Calculated properties

At the r2SCAN+rVV10 level, the (11-26) surface of La2NI2 (R-3m) shows a work function Φ of 3.48 eV. At the DFT (r2SCAN) level, Pt$_{7}$Mn$_{3}$(001) surface (C2/m) shows a work function Φ of 4.76 eV. At the revTPSS level, Ti4MoC5 (R-3m) shows a calculated energy band gap of 0.00 eV. According to r2SCAN+rVV10, Li$_{2}$Si$_{3}$O$_{7}$(100) surface (Pbcm) has an ionisation energy I at the semilocal level of 8.08 eV and a χ (semilocal DFT) of 2.16 eV. At the DFT (r2SCAN) level, interstitial C (C$_{i}$) in RuO$_{3}$ (P6$_{3}$22) shows an interstitial carbon binding energy of 4.03 eV, a V(host + one C atom) − V(host) of 9.1 Å^3 and a net cell magnetic moment change ΔM for one added C atom of 0.00 μ_B. According to hybrid DFT (HSE06), tetragonal InLiO$_{2}$ has a calculated energy band gap of 3.45 eV. Measurements on it find an optical gap of 4.0 eV (from a Tauc plot, at an unstated temperature, by diffuse reflectance, on a powder). At the DFT (r2SCAN) level, Mn$_{7}$YO$_{12}$(110) surface (Im$\bar{3}$) (remark: on the first side of (110), C next to Mn, H to O) shows a r²SCAN co-adsorption energy of adjacent CH$_{4}$ fragments of 0.15 eV. According to DFT (r2SCAN), a neutral Te-site vacancy (V$_{Te}$) in Sc$_{3}$GeTe$_{2}$ (Fddd) has a change in total cell magnetization due to one vacancy of 0.00 μ_B. According to DFT (r2SCAN), Pt$_{3}$Pd (I4/mmm) has a mass per unit volume of 18.77 g/cc, an E$_{hull}$ (compound itself excluded from the hull) of -1 meV per atom and a N(E$_{F}$) of 1.44 per eV per atom. According to r2SCAN+rVV10, InTe (P6$_{3}$/mmc) has a G of 13 GPa and an elastic modulus (E) of 33 GPa. At the r2SCAN+rVV10 level, ordered Mg$_{0.4}$Hg$_{0.2}$Zn$_{0.4}$Se(22$\bar{3}$) surface (C2) shows a surface energy σ of 0.53 J/m^2. According to hybrid DFT (HSE06), Mo$_{2}$MgO$_{7}$ (P2$_{1}$/c) has a formation energy from the elements of -2.16 eV atom⁻¹. According to r2SCAN+rVV10, GaMgAgTe$_{3}$ (I$\bar{4}$2d) has a K$_{0}$ of 45 GPa. According to DFT (r2SCAN), ZrTi3N4 (Cmmm) (remark: 100% if the elements aren't told apart) has an area fraction of the dominant facet family in the Wulff shape of 67 %. At the r2SCAN+rVV10 level, Ce$_{2}$C$_{3}$N$_{6}$(100) surface (C2/m) shows a surface energy σ of 0.59 J/m^2. According to DFT (r2SCAN), Cu$_{4}$ZrGdSi$_{4}$(113) surface (P4/mmm) has a surface energy σ of 1.53 J/m^2. According to DFT (r2SCAN), alpha-PbAlO$_{4}$B(101) surface has an ionization potential (IP) of 5.42 eV. According to RPA on RPBE's orbitals, for r2SCAN's lowest face, ordered BeGe$_{0.5}$Si$_{0.5}$N$_{2}$ (I$\bar{4}$) has a surface energy in the random phase approximation of 2.63 J/m^2. According to RPA, on RPBE's structures, Pd$_{6}$LaCa$_{5}$(010) surface (Cmmm) (sites: 2) has a ΔE_H* (RPA) of -0.35 eV, a RPA adsorption energy of CO of -0.44 eV and an adsorption energy difference (H minus CO) in the random phase approximation of 0.09 eV. According to DFT (r2SCAN), the (231) surface of Nb5Ni4P4 (I4/m) (no spin) has a work function Φ of 4.38 eV. According to the study of adsorption in HSE06+D4 (starting from r2SCAN+rVV10's structures), ordered Mg$_{0.5}$Zn$_{0.5}$Te(112) surface (P$\bar{4}$m2) has a CO adsorption energy (HSE06+D4) of -0.52 eV. According to DFT (r2SCAN), MoN (P6$_{3}$/mmc) has a cell volume per atom of 10.0 Å³ per atom. In the lab, MoN (P63mc) shows a volume of 10.01 Å³/atom (diffraction). According to DFT (r2SCAN), Sn$_{4}$RhHg$_{3}$Ag$_{8}$Se$_{16}$ (Cm) has a mass per unit volume of 6.18 g/cc, an E$_{hull}$ (compound itself excluded from the hull) of 57 meV per atom, a crystal binding energy relative to isolated atoms of 2.86 eV atom⁻¹ and a N(E$_{F}$) of 0.01 per eV per atom. According to DFT (r2SCAN), Bi$_{3}$Ba$_{7}$O$_{2}$ (I4/mmm) has a formation energy from the elements of -1.70 eV atom⁻¹. At the DFT (r2SCAN) level, BaAs$_{2}$P (C2/m) shows a cell volume per atom of 27.4 Å³ per atom. According to r2SCAN+U, spinel Fe$_{2}$GeO$_{4}$ has a total magnetic moment per atom of 0.00 μ_B/atom. At the DFT (r2SCAN) level, SnBa$_{3}$O$_{5}$(100) surface (I4/mcm) (remark: perhaps lowered by a distortion) shows a surface energy σ of 0.59 J/m^2. According to DFT-PBEsol, Au$_{5}$Li$_{6}$Na (Immm) (compare: mixture) has a PBEsol equilibrium volume of 15.20 Å³ per atom and a PBEsol formation energy of -0.429 eV atom⁻¹. At the DFT (r2SCAN) level, the (102) surface of BaMgPF (P4/nmm) shows a surface energy σ of 0.59 J/m^2. According to DFT (r2SCAN), Y$_{2}$Si$_{2}$O$_{7}$ (P2$_{1}$/m) has a G of 63 GPa and an elastic modulus (E) of 160 GPa. Experimentally, Y2Si2O7 (C2/m) has a shear modulus of 65 GPa and a Young's modulus of 170 GPa. According to HSE06 (on a learned potential's structures, which DFT didn't relax again where its forces were small, with any size correction from that potential's own relaxations, and in HSE06's lattice), rhombohedral perovskite AlBiO$_{3}$ (ion: Cu, by: interstitial, directions: 1) has a HSE06 migration barrier of interstitial Cu along the lowest-energy path of 1.349 eV. At the DFT-PBEsol level, SnNbTi$_{2}$ (Fm$\bar{3}$m) shows a total magnetic moment per atom of 0.00 μ_B/atom.